DFT results

When AlSb in F-43m (at 4 GPa) is calculated with PET-OMAD-S (machine-learned potential), the volume is 27.2 Å³ per atom. In the lab, AlSb (F-43m) at ambient pressure shows a volume of 28.86 Å³/atom (diffraction).
We ran PBEsol on rock-salt TaC in Fm-3m and found that its volume is 10.9 Å³ per atom. In experiments on it, the volume is 11.04 Å³/atom (diffraction).